First-principles data

At the DFT-PBE level, Rb$_6$PbO$_5$ in I4mm shows a m$_e$* of 0.45 m₀.
At the optB88-vdW level, ScAgTi$_2$O$_6$ in I-42m shows a directionally averaged hole effective mass (harmonic mean) of 1.717 m₀.
At the HSE06@PBE level, CaAl$_2$ZrO$_6$ in R32 (at 3 GPa) shows a theoretical direct band gap of 5.727 eV.
At the DFT-r2SCAN level, a free-standing 2D crystal of MoReS$_4$ shows an E$_{vac}$ − E$_F$ of 4.64 eV.
According to DFT-PBE, PbAs$_2$S$_4$ in Pnma (-2.25% uniaxial strain along [001]) has a length of lattice vector a of 9.592 Å, a cell length b of 3.764 Å, a c lattice constant of 18.16 Å, a density of 4.917 g/cm^3, an average nearest-neighbor distance of 2.425 Å and a minimum first-shell coordination distance d$_{min}$ of As of 2.276 Å. Measurements on PbAs2S4 (Pnma) find a = 7.89, b = 4.19, c = 19.62 Å (diffraction, on the paper's own axes). Measurements on unstrained PbAs2S4 (sartorite, P21/c) find a density of 5.1 g/cm³ (directly measured, natural mineral).
At the r2SCAN+rVV10 level, boron phosphide in P-6m2 shows a DOS within ~0.2 eV of E$_F$ of 0.296 states/eV per atom and a mean magnitude of the group velocity on the Fermi surface of 14.98 10⁵ m/s.
At the DFT-PBE level, rhombohedral copper scandium oxide shows a volume per atom of 13.0 Å³/atom. In the lab, it shows a volume of 12.75 Å³/atom (diffraction).
According to PET-OMat-S (machine-learned potential), Pd$_4$In in P-6m2 has a K$_0$ of 127 GPa.